Computed values

## Cu2O6TiW [R-3]
DFT-PBEsol results
V/N: 10 Å³/atom

## GaIn6P7 [R3m], -2.4% isotropic strain within the (0001) plane
DFT-PBEsol results
V/N: 24 Å³/atom

## rock-salt InN [Fm-3m]
GFN1-xTB (tight binding) results
V/N: 14 Å³/atom
lab value: InN (P63mc): volume 15.39 Å³/atom (diffraction)

## fcc copper
DFT-PBE results
V/N: 12 Å³/atom
lab value: volume 11.58 Å³/atom (diffraction)

## Ruddlesden-Popper Ba2SnO4 [I4/mmm], -2.4% biaxial strain in the (001) plane
vdW-DF-C09 results
V/N: 16 Å³/atom
lab value: unstrained Ba2SnO4 (I4/mmm): volume 16.17 Å³/atom (diffraction)

## B2NP [P-4m2]
PET-OMAD-S (machine-learned potential) results
V/N: 9 Å³/atom

## GdGe2Y [Amm2], +0.5% isotropic strain within the (100) plane
DFT-PBEsol results
V/N: 22 Å³/atom

## Cd2Cl3Ge2N3 [R3]
DFT-r2SCAN results
V/N: 17 Å³/atom